First-principles data

With PBE+D3(BJ), we obtain for InBSb2 in R3 an atomic volume of 24.3 Å³/atom.
With PBEsol, we obtain for Ni2CuSn in R3m, #160 ((0001) in-plane biaxial strain of -2%) an atomic volume of 12.6 Å³/atom. When unstrained Ni2CuSn (Fm-3m) is measured, the volume is 13.05 Å³/atom (diffraction).
Calculations on Li2AgBi in F-43m, #216 with PBEsol yield an atomic volume of 19.0 Å³/atom. Measurements on it find a volume of 19.10 Å³/atom (diffraction).
With PBEsol, we obtain for Ag4CuInSn2 in Pm (-1% biaxial strain in the (010) plane) an atomic volume of 19.4 Å³/atom.
Calculations on Ag2TaNbO6 in Fm-3m with PBEsol yield an atomic volume of 12.3 Å³/atom.
Calculations on SnScAlO4 in R3m, #160 (P = 4 GPa) with PBEsol yield an atomic volume of 11.9 Å³/atom.
With PBE+D3(BJ), we obtain for ZnSe in P63/mmc, #194 an atomic volume of 18.6 Å³/atom. Experiment gives ZnSe (F-43m) a volume of 22.76 Å³/atom (diffraction).
Calculations on Hg2PF in R3m, #160 (P = 3 GPa) with PBE yield an atomic volume of 19.7 Å³/atom.
Calculations on SnSiO4 in R-3m with SevenNet-0+D3(BJ) (machine-learned potential) yield an atomic volume of 22.3 Å³/atom.
Calculations on ordered In0.25Ga0.75Se in Cm, #8 with PET-OMAD-S+D3(BJ) (machine-learned potential) yield an atomic volume of 24.0 Å³/atom.
With r2SCAN, we obtain for Sn3SeTe2 in P-3m1 (-0.75% biaxial strain in the (0001) plane) an atomic volume of 30.2 Å³/atom.
With LDA, we obtain for ordered CdSe0.75Te0.25 in Pmm2, #25 an atomic volume of 28.9 Å³/atom.
Calculations on YLuO3 in P-3m1, #164 ((0001) in-plane biaxial strain of +0.5%) with PET-MAD-S 1.6 (machine-learned potential) yield an atomic volume of 13.2 Å³/atom.
Calculations on ordered Cd0.25Zn0.75O in Cm, #8 ((001) in-plane biaxial strain of +3.6%) with PET-OMat-S (machine-learned potential) yield an atomic volume of 13.8 Å³/atom.
Calculations on ZrWSi4 in F222, #22 with PBEsol yield an atomic volume of 14.7 Å³/atom.
Calculations on Hf3SnO8 in Immm, #71 with PBEsol yield an atomic volume of 12.4 Å³/atom.